Computed values

tetragonal Zr2YN3 (No. 139) by WC -> volume 12.6 Å³/atom
chalcopyrite AlAgS2, +2.4% biaxial strain in the (110) plane by PET-OMat-S (machine-learned potential) -> volume 22.2 Å³/atom [experiment: unstrained AlAgS2 (I-42d): volume 20.80 Å³/atom (diffraction)]